ζ′-Au5Sn, uniaxial [11-20] strain of +1%
functional: RPBE
density of states within about 0.2 eV of the Fermi level: 0.281 states/eV per atom

Pb2CGe in P6_3mc, hexagonal
functional: LAK
density of states within about 0.2 eV of the Fermi level: 0.336 states/eV per atom

InFeO3 in Pm-3m
functional: r2SCAN
density of states within about 0.2 eV of the Fermi level: 0.435 states/eV per atom
spin polarisation near the Fermi level: -36.67 %
largest spin moment on one atom: 3.052 μB

La2ZnTiO6 (lanthanum zinc titanium oxide) in P4/mmm, tetragonal
functional: PBE
density of states within about 0.2 eV of the Fermi level: 0.052 states/eV per atom

Au3InSb (gold indium antimonide) in P2/m, monoclinic, uniaxial [001] strain of -3%
functional: vdW-DF-cx
density of states within about 0.2 eV of the Fermi level: 0.354 states/eV per atom

intermetallic AgCu3Au2Sn2 in Amm2, orthorhombic
functional: PBE
density of states within about 0.2 eV of the Fermi level: 0.270 states/eV per atom

LuNbSe4 (lutetium niobium selenide) in P-6m2, hexagonal, +0.5% equibiaxial strain in (0001)
functional: PBE+rVV10L
density of states within about 0.2 eV of the Fermi level: 1.090 states/eV per atom

Hf2CN in R-3m, rhombohedral, +1% equibiaxial strain in (0001)
functional: PBEsol
density of states within about 0.2 eV of the Fermi level: 0.232 states/eV per atom
energy relative to the unstrained cell: 4.010 meV/atom
mean in-plane stress, positive in tension: 5.448 GPa

intermetallic AgCu2Al3 in P2/m, monoclinic
functional: r2SCAN
density of states within about 0.2 eV of the Fermi level: 0.293 states/eV per atom

intermetallic MgPd6Au in P4/mmm, tetragonal, +1.5% equibiaxial strain in (110)
functional: vdW-DF-C09
density of states within about 0.2 eV of the Fermi level: 0.999 states/eV per atom

intermetallic YAg2 in P6/mmm, hexagonal
functional: r2SCAN
density of states within about 0.2 eV of the Fermi level: 0.651 states/eV per atom
mean Fermi velocity: 5.435 10⁵ m/s

intermetallic AgAl3 in Pm-3m, cubic
functional: PBE
density of states within about 0.2 eV of the Fermi level: 0.335 states/eV per atom
mean Fermi velocity: 13.35 10⁵ m/s

PbSiGe2 in Pmm2, orthorhombic, uniaxial [100] strain of +1.6%
functional: PBE
density of states within about 0.2 eV of the Fermi level: 0.073 states/eV per atom
energy relative to the unstrained cell: 1.583 meV/atom
uniaxial stress, positive in tension: 1.147 GPa

simple cubic Bi
functional: r2SCAN
density of states within about 0.2 eV of the Fermi level: 0.534 states/eV per atom
mean Fermi velocity: 17.61 10⁵ m/s
shear modulus (Hill average): 20.15 GPa
Young's modulus (Hill average): 53.35 GPa
elastic constant C11: 129.8 GPa
elastic constant C12: 10.81 GPa
measured: Bi (rhombohedral, R-3m): shear modulus 12.5 GPa, Young's modulus 32 GPa

TaSnTe4 (tantalum tin telluride) in P-6m2, hexagonal, [11-20], [0001] shear strain component = +3%
functional: rev-vdW-DF2
density of states within about 0.2 eV of the Fermi level: 0.837 states/eV per atom
energy relative to the unstrained cell: 0.152 meV/atom
shear stress: 0.060 GPa

intermetallic CoCu in Cmmm, orthorhombic
functional: PBEsol
density of states within about 0.2 eV of the Fermi level: 0.982 states/eV per atom
mean Fermi velocity: 3.321 10⁵ m/s
spin polarisation near the Fermi level: -66.90 %
largest spin moment on one atom: 1.688 μB

GeSc2Se2Te2, 2D slab, biaxially strained in plane by +1%
functional: r2SCAN
density of states within about 0.2 eV of the Fermi level: 0.238 states/eV per atom

ordered W0.8Mo0.2N in P-6m2, hexagonal, uniaxial [0001] strain of +1%
functional: SCAN
density of states within about 0.2 eV of the Fermi level: 0.508 states/eV per atom

SbGa3P3As in Cm
functional: LDA
density of states within about 0.2 eV of the Fermi level: 0.111 states/eV per atom

PtHgSi in F-43m
functional: SCAN
density of states within about 0.2 eV of the Fermi level: 0.476 states/eV per atom
mean Fermi velocity: 8.627 10⁵ m/s

intermetallic PdAuPb4 in I422, tetragonal, +2.4% equibiaxial strain in (001)
functional: r2SCAN
density of states within about 0.2 eV of the Fermi level: 0.446 states/eV per atom
mean in-plane stress, positive in tension: 1.664 GPa

intermetallic AgAl in Pm, monoclinic, -1.5% equibiaxial strain in (001)
functional: r2SCAN
density of states within about 0.2 eV of the Fermi level: 0.261 states/eV per atom
energy relative to the unstrained cell: 4.027 meV/atom
mean in-plane stress, positive in tension: -2.611 GPa

cubic Nb3Sn
functional: PBE
remark: doubtful: the average over energy may be far from the value at the Fermi level itself, and can even change the other way
density of states within about 0.2 eV of the Fermi level: 1.472 states/eV per atom

hcp Ti, at 2 GPa
functional: optB88-vdW
density of states within about 0.2 eV of the Fermi level: 1.052 states/eV per atom
mean Fermi velocity: 2.791 10⁵ m/s
enthalpy relative to the P6/mmm structure: 11.60 meV/atom

NbSi4C5 in Imm2
functional: GFN1-xTB (tight binding)
density of states within about 0.2 eV of the Fermi level: 0.629 states/eV per atom

ordered W0.25Mo0.75N in P-3m1, trigonal, +2% equibiaxial strain in (0001)
functional: PBE
density of states within about 0.2 eV of the Fermi level: 0.398 states/eV per atom
energy relative to the unstrained cell: 16.80 meV/atom
mean in-plane stress, positive in tension: 12.76 GPa

TiWN (titanium tungsten nitride) in Cm, monoclinic, -0.75% equibiaxial strain in (001)
functional: LAK
density of states within about 0.2 eV of the Fermi level: 0.316 states/eV per atom

α-Sn
functional: PBE
density of states within about 0.2 eV of the Fermi level: 0.077 states/eV per atom
shear modulus (Hill average): 21.02 GPa
Young's modulus (Hill average): 52.95 GPa
elastic constant C11: 56.35 GPa
elastic constant C12: 26.81 GPa
elastic constant C44: 26.64 GPa
measured: C11 69 GPa (inelastic neutron scattering), C12 29.3 GPa (semiconducting form), C44 32 GPa (inelastic neutron scattering data); Sn (I41/amd): Young's modulus 55 GPa (polycrystal, rolled); Sn (β (tetragonal), I41/amd): shear modulus 20.6 GPa

W2Mo in Fmmm, +0.75% uniaxial strain along [010]
functional: PBEsol
density of states within about 0.2 eV of the Fermi level: 0.498 states/eV per atom
mean Fermi velocity: 7.695 10⁵ m/s
energy relative to the unstrained cell: 1.031 meV/atom
uniaxial stress, positive in tension: 2.943 GPa

NbZrSnO6 (niobium zirconium tin oxide) in P3m1, trigonal, in the unit cell of NbZrTiO6
functional: WC
density of states within about 0.2 eV of the Fermi level: 0.502 states/eV per atom

ordered W0.5Mo0.5Ge0.5Si1.5 in Cm, monoclinic
functional: MS2
density of states within about 0.2 eV of the Fermi level: 0.094 states/eV per atom

IrNiSi2 (iridium nickel silicide) in Pmn2_1, orthorhombic
functional: WC
density of states within about 0.2 eV of the Fermi level: 0.176 states/eV per atom